Calculated properties

Al7Te10 (space group R32) by r2SCAN meta-GGA -> electronic contribution to the dielectric constant from r2SCAN 6.98
Ni6IrCu (space group Fm-3m) by r2SCAN meta-GGA -> maximum on-site magnetic moment 0.76 Bohr magnetons, μ_0M_s 0.64 T, abs(P(EF)) 63 %, lowest energy among non-FM spin configurations, referenced to FM 29 meV per magnetic atom
Ca3WO6 (tricalcium tungstate) (space group R-3) by DFT (PBEsol) -> volume per atom 13.7 A^3/atom [experimental value: Ca3WO6 (P21/c): volume = 12.91 Å³/atom (diffraction)]
Ba3AuI5 (space group P-6m2) by r2SCAN+rVV10 -> shear modulus 10 GPa, elastic modulus (E) 27 GPa
YAuGe (space group P63mc) by r2SCAN meta-GGA -> heat of formation -0.92 eV atom⁻¹
Ti5Si (space group R32) by r2SCAN meta-GGA -> shear modulus 53 GPa, elastic modulus (E) 140 GPa
pyrochlore Gd2Pd2O7(331) surface by r2SCAN meta-GGA (remark: may be polar) -> surface energy γ 1.64 J/m²
LuWN3 (space group C2/c) by r2SCAN meta-GGA -> high-frequency dielectric constant 6.61, lowest optical phonon frequency at Γ 64 1/cm, max. Gamma-point phonon frequency (incl. LO/TO splitting) 1053 1/cm
Ba6Mg2CrTaMo2O18 (space group Immm) by r2SCAN+U -> volume per atom 13.2 A^3/atom
PdPtIn2 (space group Fm-3m), neutral Pd vacancy (V_Pd), Pd-rich by r2SCAN meta-GGA -> defect formation enthalpy ΔHf 0.33 eV
LiTiW3Si8N16 (space group R3m) by r2SCAN meta-GGA -> volume per atom 10.8 A^3/atom
Zn3CoSe4 (space group Pmc2_1) by r2SCAN meta-GGA -> bulk modulus B0 65 GPa